First-principles data

BLYP run on Y2O3 (R-3c) finished: calculated VBM–CBM gap = 4.68 eV; vs measured: Y2O3 (cubic, Ia-3): band gap 5.6 eV
DFT (LDA) run on rhombohedral Sr2TeI2 (No. 166) finished: calculated VBM–CBM gap = 2.46 eV
MS0 run on HfRu2Si2 (I4/mmm), on the lattice of HfNi2Si2 finished: calculated VBM–CBM gap = 0.00 eV
r2SCAN+D3(BJ)-ATM run on Al2TeS (C2/m) finished: calculated VBM–CBM gap = 1.42 eV
DFT-HSE06 run on BaZnOSe (P3m1) finished: calculated VBM–CBM gap = 2.97 eV
DFT-r2SCAN run on Cs2TeI6 (Fm-3m) finished: calculated VBM–CBM gap = 1.60 eV; vs measured: optical gap 1.52 eV (optical)
optB88-vdW run on orthorhombic Al2Te5 (No. 36), ε_biax = -1% in the (001) plane finished: calculated VBM–CBM gap = 1.15 eV
DFT-r2SCAN run on tetragonal ordered Mg0.5Cd0.5PbAs2 (No. 82) finished: calculated VBM–CBM gap = 0.00 eV
DFT-PBEsol run on trigonal Cs2LiAlCl6 (No. 164) finished: calculated VBM–CBM gap = 4.72 eV
SCAN run on monoclinic Cs2SrSn2SeS3 (No. 8) finished: calculated VBM–CBM gap = 1.09 eV
HSE06+D3(BJ) run on hexagonal ordered W0.25Mo0.75S2 (No. 187), applied [1-100]–[0001] shear of +3.38% finished: calculated VBM–CBM gap = 1.21 eV
DSH run on CsRb2At3 (P-3m1), +0.5% biaxial strain in the (0001) plane finished: calculated VBM–CBM gap = 5.47 eV